Simulation summary

compound; symmetry; case; theory; remark; result; experiment
GeO2; C2/c; +1.6% biaxial strain in the (001) plane, other dimensions held; DFT-PBE; -; calculated smallest direct gap 3.307 eV; unstrained GeO2 (rutile, P42/mnm): band gap 4.6 eV (single crystal, spectroscopic ellipsometry)
GaAl2Sb3; P3m1; -; DFT-PBEsol; -; volume 29.1 Å³/atom; -
trigonal Te; -; -0.75% biaxial strain in the (11-20) plane; PBE+D3(BJ); -; "energy relative to the unstrained cell 1.042 meV/atom; mean in-plane stress, positive in tension -0.714 GPa"; -
WC-type MoP; -; -; SCAN; -; volume 14.3 Å³/atom; volume 14.35 Å³/atom (diffraction)
YRe2SiC; Cmcm; +1.5% shear strain between [001] and [010]; PET-MAD-S 1.6 (machine-learned potential); -; "energy relative to the unstrained cell 0.914 meV/atom; shear stress 1.238 GPa"; -
MnTiO2Br2; Pmm2; -; DFT-r2SCAN; doubtful: it includes the strain energy of another functional's geometry; energy of formation -2.19 eV/atom; -
SiGe3C4; P-43m; -1% uniaxial strain along [001]; r²SCAN+D3(BJ); -; mean electron mass 0.37 m_e; -
CsRbPtI6; F-43m; -; HSE06@PBE; -; calculated smallest direct gap 1.228 eV; -
19H-SiC; P3m1; +2.4% biaxial strain in the (0001) plane, other dimensions held; Vashishta (force field); -; "energy relative to the unstrained cell 18.29 meV/atom; mean in-plane stress, positive in tension 10.94 GPa"; -
InGa2N3; Imm2; -; DFT-PBEsol; without LO-TO splitting; top optical phonon 650 cm-1; -
Cd3SSeTe; P3m1; -; DFT-PBE; -; bulk modulus 43 GPa; -
CsCrF3; C2/m; -; DFT-PBEsol; -; mean distance from the F site to its first shell of neighbours 2.052 Å; -
VMn5As4; Cmc21; -; DFT-PBE; -; energy of formation -0.18 eV/atom; -
W2Mo2Te5SSe2; Cm; -; rVV10; -; hole mass (harmonic mean over directions) 1.376 m_e; -
wurtzite ZnTe; -; -; DFT-r2SCAN; -; calculated band gap 1.96 eV; ZnTe (P63mc): band gap 2.3 eV (nanostructure, micro-photoluminescence of single nanowires at room temperature)
RuNiIrAl2; I4mm; -; MACE-MPA-0 (machine-learned potential); doubtful: it relaxed to a cell whose proportions differ from the given one's by over 8%; lowest optical phonon at the zone centre (negative if imaginary) 118.4 cm⁻¹; -